compound  symmetry  system  experimental value  functional  remark  result
rhombohedral HfSiC2  R3m  -  -  GGA-PBEsol  doubtful: the cell is unstable against strain in DFT  stiffness matrix element C11 295.0 GPa; stiffness matrix element C12 97.25 GPa; stiffness matrix element C13 99.33 GPa; stiffness matrix element C33 373.9 GPa; stiffness matrix element C44 -10.81 GPa
cubic Ni2ReSn  Fm-3m  on the lattice of Ni2MnSn  -  SevenNet-l3i5 (machine-learned potential)  -  stiffness matrix element C11 235.3 GPa; stiffness matrix element C12 235.2 GPa; stiffness matrix element C44 76.10 GPa
tetragonal In4NPAs2  P-42m  -  -  GFN1-xTB (tight binding)  -  stiffness matrix element C11 78.12 GPa; stiffness matrix element C12 52.51 GPa; stiffness matrix element C13 50.41 GPa; stiffness matrix element C33 77.80 GPa; stiffness matrix element C44 -7.84 GPa
hexagonal Pd4GeSi  P-6m2  -  -  SevenNet-0 (machine-learned potential)  -  stiffness matrix element C11 143.9 GPa; stiffness matrix element C12 245.7 GPa; stiffness matrix element C13 130.9 GPa; stiffness matrix element C33 219.1 GPa; stiffness matrix element C44 26.64 GPa
PbZnTe2  P-4m2  -  -  GGA-PBE  doubtful: the cell is unstable against strain in DFT  stiffness matrix element C11 40.87 GPa; stiffness matrix element C12 18.68 GPa; stiffness matrix element C13 28.93 GPa; stiffness matrix element C33 52.82 GPa; stiffness matrix element C44 -11.78 GPa
body-centered cubic Al  -  -  -  r²SCAN  doubtful: the cell is unstable against strain in DFT  stiffness matrix element C11 59.75 GPa; stiffness matrix element C12 96.43 GPa; stiffness matrix element C44 57.86 GPa
cubic TaGe  F-43m  -  -  SevenNet-l3i5 (machine-learned potential)  doubtful: the cell is unstable against strain in DFT  stiffness matrix element C11 89.62 GPa; stiffness matrix element C12 108.5 GPa; stiffness matrix element C44 -22.38 GPa
SbTaC2  R3m  on the lattice of SbVC2  -  PBE+D3(BJ)  -  stiffness matrix element C11 263.9 GPa; stiffness matrix element C12 96.37 GPa; stiffness matrix element C13 26.90 GPa; stiffness matrix element C33 125.3 GPa; stiffness matrix element C44 -48.83 GPa
rhombohedral CdSiN2  R3m  on the lattice of ZnSiN2  -  PBE+D3(BJ)  -  stiffness matrix element C11 38.69 GPa; stiffness matrix element C12 502.5 GPa; stiffness matrix element C13 270.3 GPa; stiffness matrix element C33 535.1 GPa; stiffness matrix element C44 -352.0 GPa
rhombohedral CuInC2O6  R-3  -  -  SevenNet-l3i5 (machine-learned potential)  -  stiffness matrix element C11 162.8 GPa; stiffness matrix element C12 108.7 GPa; stiffness matrix element C13 59.51 GPa; stiffness matrix element C33 101.1 GPa; stiffness matrix element C44 -8.72 GPa
hexagonal H4AsF  P6_3mc  -  -  GGA-PBEsol  -  stiffness matrix element C11 2.01 GPa; stiffness matrix element C12 1.60 GPa; stiffness matrix element C13 1.79 GPa; stiffness matrix element C33 4.05 GPa; stiffness matrix element C44 0.73 GPa
hexagonal Na2S  P6_3/mmc  -  -  GGA-PBE  -  stiffness matrix element C11 48.72 GPa; stiffness matrix element C12 48.50 GPa; stiffness matrix element C13 14.37 GPa; stiffness matrix element C33 29.00 GPa; stiffness matrix element C44 17.89 GPa
cubic AgMgAuSn  F-43m  -  -  PET-MAD-S 1.6 (machine-learned potential)  -  stiffness matrix element C11 55.27 GPa; stiffness matrix element C12 76.93 GPa; stiffness matrix element C44 8.33 GPa
alpha-PbO  P4/nmm  -  -  rev-vdW-DF2  -  stiffness matrix element C11 64.99 GPa; stiffness matrix element C12 64.88 GPa; stiffness matrix element C13 15.40 GPa; stiffness matrix element C33 19.15 GPa; stiffness matrix element C44 16.75 GPa
rhombohedral Os2AuZn4Ga  R-3m  -  -  PET-OMAD-S (machine-learned potential)  -  stiffness matrix element C11 244.5 GPa; stiffness matrix element C12 153.1 GPa; stiffness matrix element C13 108.6 GPa; stiffness matrix element C33 290.0 GPa; stiffness matrix element C44 -19.66 GPa
rhombohedral Nb2Ta3C5  R3m  -  -  PET-OMAD-S (machine-learned potential)  -  stiffness matrix element C11 258.6 GPa; stiffness matrix element C12 364.3 GPa; stiffness matrix element C13 66.76 GPa; stiffness matrix element C33 188.6 GPa; stiffness matrix element C44 81.84 GPa
rhombohedral ScBN2  R-3m  -  -  GGA-PBE  doubtful: the cell is unstable against strain in DFT  stiffness matrix element C11 238.9 GPa; stiffness matrix element C12 350.6 GPa; stiffness matrix element C13 110.3 GPa; stiffness matrix element C33 536.1 GPa; stiffness matrix element C44 -21.35 GPa
cubic FePdAgIn  F-43m  -  -  MACE-MPA-0 (machine-learned potential)  -  stiffness matrix element C11 112.3 GPa; stiffness matrix element C12 120.4 GPa; stiffness matrix element C44 59.24 GPa
cubic RuWMo2  Fm-3m  on the lattice of NbWMo2  -  SevenNet-0 (machine-learned potential)  -  stiffness matrix element C11 222.1 GPa; stiffness matrix element C12 195.4 GPa; stiffness matrix element C44 -322.1 GPa
Pb3ZnTe4  R-3m  -  -  PET-MAD-S 1.6 (machine-learned potential)  -  stiffness matrix element C11 45.39 GPa; stiffness matrix element C12 45.03 GPa; stiffness matrix element C13 31.69 GPa; stiffness matrix element C33 68.47 GPa; stiffness matrix element C44 20.34 GPa
tetragonal Mn2PtPd  P4/mmm  -  -  PET-OMat-S (machine-learned potential)  not the ground state  stiffness matrix element C11 122.1 GPa; stiffness matrix element C12 151.9 GPa; stiffness matrix element C13 118.8 GPa; stiffness matrix element C33 153.4 GPa; stiffness matrix element C44 81.71 GPa
rhombohedral Pb2SiC  R3m  -  -  MACE-MPA-0 (machine-learned potential)  doubtful: it relaxed to a cell whose proportions differ from the given one's by over 8%  stiffness matrix element C11 41.24 GPa; stiffness matrix element C12 21.11 GPa; stiffness matrix element C13 6.91 GPa; stiffness matrix element C33 49.36 GPa; stiffness matrix element C44 -0.09 GPa
RePdAgIn  F-43m  -  -  GGA-PBEsol  doubtful: the cell is unstable against strain in DFT  stiffness matrix element C11 150.3 GPa; stiffness matrix element C12 175.7 GPa; stiffness matrix element C44 90.51 GPa
tetragonal BaCdMoWO8  I-4  -  -  PET-OMAD-S (machine-learned potential)  -  stiffness matrix element C11 117.1 GPa; stiffness matrix element C12 59.69 GPa; stiffness matrix element C13 58.58 GPa; stiffness matrix element C33 92.82 GPa; stiffness matrix element C44 -12.08 GPa
cubic Li2O  Pn-3m  -  -  rigid-ion Morse (force field)  doubtful: the cell is unstable against strain in DFT  stiffness matrix element C11 61.53 GPa; stiffness matrix element C12 68.36 GPa; stiffness matrix element C44 17.63 GPa
Pt  -  -  C11 346.7 GPa (fcc, 298 K), C12 251 GPa (fcc), C44 73.4 GPa (single crystal, 300 K, inelastic X-ray scattering)  GFN1-xTB (tight binding)  -  stiffness matrix element C11 198.2 GPa; stiffness matrix element C12 189.5 GPa; stiffness matrix element C44 -20.37 GPa
rhombohedral In2TeN  R-3m  -  -  SevenNet-0 (machine-learned potential)  -  stiffness matrix element C11 58.03 GPa; stiffness matrix element C12 69.08 GPa; stiffness matrix element C13 54.49 GPa; stiffness matrix element C33 66.06 GPa; stiffness matrix element C44 11.80 GPa
Ru  Im-3m  -  -  GGA-PBEsol  doubtful: the cell is unstable against strain in DFT  stiffness matrix element C11 61.03 GPa; stiffness matrix element C12 436.9 GPa; stiffness matrix element C44 197.6 GPa
cubic PtSi  P2_13  -  -  PET-MAD-S 1.6 (machine-learned potential)  doubtful: the cell is unstable against strain in DFT  stiffness matrix element C11 -131.0 GPa; stiffness matrix element C12 319.4 GPa; stiffness matrix element C44 -37.04 GPa
LiIn2Sn  Fm-3m  -  -  MACE-MPA-0 (machine-learned potential)  doubtful: the cell is unstable against strain in DFT  stiffness matrix element C11 31.36 GPa; stiffness matrix element C12 38.10 GPa; stiffness matrix element C44 2.89 GPa
tetragonal Au2ClBr  I4_1md  -  -  SevenNet-0+D3(BJ) (machine-learned potential)  -  stiffness matrix element C11 25.57 GPa; stiffness matrix element C12 17.46 GPa; stiffness matrix element C13 21.12 GPa; stiffness matrix element C33 48.82 GPa; stiffness matrix element C44 0.30 GPa
tetragonal LaAlSe3  I-4m2  -  -  GGA-PBEsol  doubtful: the cell is unstable against strain in DFT  stiffness matrix element C11 110.0 GPa; stiffness matrix element C12 47.63 GPa; stiffness matrix element C13 28.06 GPa; stiffness matrix element C33 111.9 GPa; stiffness matrix element C44 -11.60 GPa